DFT results

Within r2SCAN+rVV10, orthorhombic LaTiO3 (1 0 0) in Pnma is found to have a workfunction of 2.89 eV.

Cu4HfTe4 in I-42m was studied in r²SCAN, where its elastic shear modulus equals 29 GPa and its E equals 74 GPa.

Within r²SCAN, CaBiO3 (0001) in R3 (remark: may be polar) is found to have an E_surf of 0.85 J m-2.

Within r²SCAN, the (001) surface of ThRh4B4 in P42/nmc is found to have a r2SCAN E_ads(CH4, molecular) of -0.24 eV.

ZrOsBe4 in F-43m was studied in r²SCAN, where its incompressibility equals 185 GPa.

CdZnSn2As4 in I-4 was studied in HSE06, where its calculated band-gap energy equals 0.51 eV.

Within the RPA on parting layers (on PBEsol's orbitals, with r2SCAN+rVV10's spacing and relaxation), ZnN2H4Te in P2_1 is found to have a RPA exfoliation energy of 18.4 meV/Å².

Within RPBE, A15 Nb3In (2 1 1) is found to have an energy of hydrogen adsorption with the revised Perdew–Burke–Ernzerhof (RPBE) functional of -0.93 eV, an energy of sulfur adsorption with the revised Perdew–Burke–Ernzerhof (RPBE) functional of -3.21 eV and a difference in energy of adsorption (H minus S) at the GGA-RPBE level of 2.28 eV.

Within r²SCAN, Y6Mg5Sn (0 1 0) in Cmmm is found to have a workfunction of 3.75 eV.

Within r2SCAN+rVV10, the (112) surface of Ca4In2O in I41/amd is found to have a workfunction of 2.89 eV.

4H-SrMnO3 in P6_3/mmc was studied in HSE06, where its calculated band-gap energy equals 3.54 eV. Experimentally, SrMnO3 (4H hexagonal perovskite, P63/mmc) has a band gap of 2.5 eV (film, UV-Vis transmission).

Within HSE06, as a correction to r2SCAN+rVV10, the (010) surface of Li2BeSiO4 in Pc is found to have an ionization energy (HSE06) of 7.90 eV and an E_vac − E_CBM (HSE06, most stable face) of -0.18 eV.

Within r2SCAN+rVV10, β-GaS is found to have an incompressibility of 36 GPa. Experimentally, it has a bulk modulus of 37 GPa.

YZn3P3 in P6_3/mmc was studied in r²SCAN, where its mean atomic volume equals 19.3 A^3/atom.

Within r²SCAN, ordered ZnTe0.125Se0.875 (2 1 1) in F-43m (remark: may be polar) is found to have an E_surf of 0.69 J m-2.

Within r2SCAN+rVV10, Hg8Cd23ReTe32 in P-42m is found to have a highest magnetic moment on any atom of 2.91 μ_B, a volume magnetization μ_0M of 0.00 T and a magnetic energy difference ΔE = E_other − E_FM (lowest-energy other order) of -8 meV per magnetic atom.

Within HSE06, KMgSbTe3 in P21/m is found to have a calculated band-gap energy of 1.48 eV.

Within HSE06, Y24AgAl7O48 in Cm is found to have a calculated band-gap energy of 1.90 eV.

Within r²SCAN, interstitial Zn in WC-type VN in P-6m2 is found to have a Zn binding energy (one added atom) of -9.47 eV, a single-Zn insertion potential of -4.74 V, a volume occupied by a single inserted Zn atom of 17.2 Å³ and a change in total cell magnetisation on addition of one zinc atom of 0.00 μ_B.

Within r2SCAN+rVV10, AgAl3As2Te2 in P-4m2 is found to have a m*_e along the lightest axis of 0.28 m_0, a heaviest principal electron mass of 11.03 m_0, an energy of the next band above the CBM at the same k-point, relative to the CBM of 0.47 eV, a closest approach in energy of the next band to the lowest conduction band in the vicinity of the CBM of 0.19 eV, a splitting between the spin-up and spin-down conduction band minima of 0.00 eV and an effective hole mass m_h* along the direction of smallest mass of 0.48 m_0.

Within r2SCAN+rVV10, Sc4TiN5 in R-3m is found to have a density of 4.55 g/cc, an energy above the convex hull of competing phases of 5 meV/atom, a cohesion energy of 6.79 eV/atom and a DOS(E_F) of 0.15 per eV per atom.

CuSbS3 (1 0 0) in Pnma was studied in r2SCAN+rVV10, where its E_surf equals 0.21 J m-2.

Within r2SCAN+rVV10, Sc3PbN (1 1 0) in Pm-3m is found to have a workfunction of 2.98 eV.

MgHg2Cd2Te5 in Cm was studied in r2SCAN+rVV10, where its incompressibility equals 42 GPa.

A neutral Ga vacancy (V_Ga) in LaGaTe2 in Pmc2_1 (gallium chemical potential at its upper limit) was studied in r²SCAN, where its defect formation enthalpy ΔH_f equals 1.46 eV.

Within HSE06, LaY35Mo6O72 in P1 is found to have a calculated energy gap including spin-orbit interaction of 3.57 eV.

Sr3Ga2O6 in R-3 was studied in r2SCAN+rVV10, where its mean atomic volume equals 16.0 A^3/atom.

Within r2SCAN+rVV10, CoZrF6 in R-3 is found to have an elastic shear modulus of 25 GPa and an E of 54 GPa.

Within r²SCAN, MgTi4Co5 (0 0 1) in P4/mmm is found to have an E_surf of 1.54 J m-2.

Within r2SCAN+rVV10, ordered Sb2Se2.625S0.375 in P-1 is found to have a net magnetic moment μ of 0.00 μB per atom.

A neutral Se vacancy in K2Ag2SnSe4 in P2/c (Se-rich) was studied in r2SCAN+rVV10, where its defect formation enthalpy ΔH_f equals 1.38 eV.

Within the study of a defect (r2SCAN, against HSE06's band edges), Co substituting for Al (Co_Al) in ZnAlAsSe in R3m is found to have a defect formation energy at mid-gap under the most favorable growth conditions of 1.24 eV.